First-principles data

Cu2GeSSe2 (space group Cmc21) by HSE06 → calculated smallest valence-to-conduction band gap at the same k-point 1.008 eV, median energy of optical transitions 4.148 eV
C4Cl3CoO4Si (space group R3), at 3 GPa by TASK → calculated smallest valence-to-conduction band gap at the same k-point 4.698 eV
InSbS2 (space group R3m), +1.5% biaxial strain in the (0001) plane, other dimensions held by r²SCAN-L → calculated smallest valence-to-conduction band gap at the same k-point 0.783 eV
orthorhombic Na3 Nb1 S2 Se2 (space group Cmm2) by RS-DDH → calculated smallest valence-to-conduction band gap at the same k-point 5.280 eV
rhombohedral O12 Sc6 Te1 (space group R3̄) by SOGGA11-X → calculated smallest valence-to-conduction band gap at the same k-point 7.767 eV
Ba2InGaO5 (space group Cm), -0.5% biaxial strain in the (001) plane by HSE06 → calculated smallest valence-to-conduction band gap at the same k-point 3.792 eV
tetragonal As2 Ba1 Nb2 O9 (space group I4/mmm) by HSE06+D3(BJ) → calculated smallest valence-to-conduction band gap at the same k-point 2.265 eV, median energy of optical transitions 7.034 eV
orthorhombic Cd1 F4 Sr1 (space group Cmcm) by r2SCAN → calculated smallest valence-to-conduction band gap at the same k-point 4.262 eV
monoclinic C5 Fe1 O5 (space group C2/c) by rev-vdW-DF2 → calculated smallest valence-to-conduction band gap at the same k-point 3.496 eV
monoclinic Ba2 Bi1 Mg2 O1 P1 (space group Cm) by r²SCAN0 → calculated smallest valence-to-conduction band gap at the same k-point 2.217 eV
cubic Ca1 Mg1 O6 Ta1 Y1 (space group F4̄3m) by optB86b-vdW → calculated smallest valence-to-conduction band gap at the same k-point 3.221 eV
CaC4O4 (space group I41/amd) by RS-DDH → calculated smallest valence-to-conduction band gap at the same k-point 7.085 eV
rhombohedral K1 Sc1 Se1 Te1 (space group R3m) by r2SCAN → calculated smallest valence-to-conduction band gap at the same k-point 1.750 eV
tetragonal Ba1 F1 Rb1 Te1 (space group P4/nmm) by PBEsol → calculated smallest valence-to-conduction band gap at the same k-point 1.743 eV
SnPt2S3Se3 (space group P3m1), -2.4% biaxial strain in the (0001) plane by HSE06+D3 → calculated smallest valence-to-conduction band gap at the same k-point 1.618 eV, strain energy 15.62 meV atom⁻¹, avg. in-plane stress (+ = tension) -4.882 GPa
Sn3O4 (space group P21/c), +1.5% uniaxial strain along [001] by HSE06 → calculated smallest valence-to-conduction band gap at the same k-point 2.811 eV
orthorhombic vanadium(V) oxide (space group Pbam) by r²SCAN0 → calculated smallest valence-to-conduction band gap at the same k-point 3.574 eV; vs expt.: V2O5 (Pmmn): smallest direct gap = 2.3 eV (powder, diffuse reflectance)
C22H10Cl4N2 (space group P-1), at 4 GPa by PBEsol+D3(BJ) → calculated smallest valence-to-conduction band gap at the same k-point 1.370 eV
LiBSe2 (space group I-42d) by evGW0@PBEsol → calculated smallest valence-to-conduction band gap at the same k-point 3.101 eV, median energy of optical transitions 7.124 eV
triclinic Cl7 In1 Se1 (space group P1) by rev-vdW-DF2 → calculated smallest valence-to-conduction band gap at the same k-point 2.642 eV
monoclinic Al1 Ga1 Nb2 O8 (space group Cm) by PBEsol → calculated smallest valence-to-conduction band gap at the same k-point 3.798 eV
hexagonal Na1 Nb1 S2 (space group P6̄m2) by r2SCAN → calculated smallest valence-to-conduction band gap at the same k-point 1.534 eV
monoclinic Ag1 Ga1 O8 Se2 (space group C2/m), +3.6% uniaxial strain parallel to [001] by HSE06 → calculated smallest valence-to-conduction band gap at the same k-point 3.479 eV, strain energy 0.708 meV atom⁻¹, σ (uniaxial, tension positive) 0.728 GPa
triclinic C₉H₈BrNS (space group P1̄) by CAM-B3LYP → calculated smallest valence-to-conduction band gap at the same k-point 5.973 eV